[DFT-r2SCAN] ZrCu₄Te₄ (#215): magnetic moment per atom = 0.00 μB/atom
[r²SCAN+rVV10] InCuSiS₄ (#82): calculated density = 3.72 g/cm3, energy above the lowest-energy combination of other phases = -11 meV/atom, atomization energy per atom = 4.11 eV atom⁻¹
[the Boltzmann equation for a metal (on r²SCAN's electron-phonon coupling, with PBEsol's spin-orbit correction)] NbHf₂Te₂ (#139): electron mean free path λ at 300 K (r2SCAN, with any SOC correction) = 5.6 nm, resistivity due to phonon scattering at 300 K, calculated with the r2SCAN functional and any correction for spin-orbit interaction = 41.62 μΩ-cm, line resistivity at 8 nm linewidth and 300 K (square cross-section, r2SCAN with any spin-orbit coupling correction) = 43.8 μΩ-cm, r2SCAN Drude scattering time τ of electrons at 300 K, including any SOC correction = 10.2 fs, electrical resistivity anisotropy ratio (max/min) = 6.70, electrical resistivity due to phonon scattering at 300 K along the least resistive direction = 29.82 μΩ-cm
[DFT-r2SCAN] Ti₂CN (#123): G-modulus = 214 GPa, E-modulus = 513 GPa [measured: Ti2CN (alloy, Fm-3m): Young's modulus = 430 GPa (sound velocity)]
[DFT-r2SCAN] calcium scandate (CaSc₂O₄) (#62), (100) face: surface energy = 1.33 J m⁻²
[DFT-r2SCAN] zinc selenite (ZnSeO₃) (#62): magnetic moment per atom = 0.00 μB/atom
[r²SCAN+U] Ba2FeUO6 (Fm-3m): bulk elastic modulus = 146 GPa
[DFT-r2SCAN] strontium ferrate(VI) (SrFeO₄) (#88): calculated density = 4.18 g/cm3, energy above the lowest-energy combination of other phases = 69 meV/atom, atomization energy per atom = 4.81 eV atom⁻¹
[Boltzmann equation in r²SCAN] BiNdO₃ (#161): relative coherence contribution to the lattice thermal conductivity at 300 K (BTE, r2SCAN) = 11.25 %, highest-to-lowest directional ratio of lattice thermal conductivity κl at 300 K obtained by solving the BTE with r2SCAN force constants = 1.24, minimum principal component of κph(300 K) from the BTE at the r²SCAN level = 2.67 W/(m·K), r2SCAN average phonon linewidth-to-frequency ratio at 300 K = 3.8 %, r2SCAN BTE lattice thermal conductivity at 300 K, averaged over x, y and z = 3.10 W/(m·K)
[r²SCAN+rVV10] Re₂SeS₃ (#2): phonon mean-free-path at a normalised accumulated thermal conductivity of 0.5 at 300 K (Peierls–Boltzmann equation, r²SCAN) = 206.8 nm, direction-averaged phonon thermal conductivity of the isotopically pure crystal at 300 K from the Boltzmann transport equation with r2SCAN = 36.68 W/(m·K), four-phonon scattering fraction for heat-carrying modes at 300 K from the Boltzmann transport equation with r2SCAN = 1.6 %
[an optimally tuned hybrid (PBE-based)] GaZnAgSe₃ (#8): tuned fraction of short-range exact exchange = 32.1 %, quadratic spread of the Wannier function used to tune the functional = 2.53 Å²
[phonons at Γ and the response to a field (r²SCAN+rVV10)] CuNaSe₂ (#58): ε_static as supplied to AMSET = 13.8, effective polar optical phonon energy = 25 meV
[r²SCAN+rVV10] InY₃O₆ (#206): E_form = -3.39 eV atom⁻¹
[strained cells' levels (r²SCAN, without spin-orbit coupling)] silver gallium telluride (AgGaTe₂) (#122): DP constant for holes = 2.7 eV
[DFT-r2SCAN] Mn₄Tm₃CaSi₄ (#99): E_form = -0.61 eV atom⁻¹
[Boltzmann equation in the hybrid HSE06] PtCu₂Y₂SrBa₂O₁₀ (#12) (remark: without scattering by spins): ratio of maximum to minimum directional lattice thermal conductivity at 300 K from the Boltzmann transport equation with HSE06 = 1.54, smallest eigenvalue of κ_lat (HSE06, phonon BTE, T = 300 K) = 2.52 W/(m·K), average lattice thermal conductivity at 300 K (HSE06) = 3.39 W/(m·K)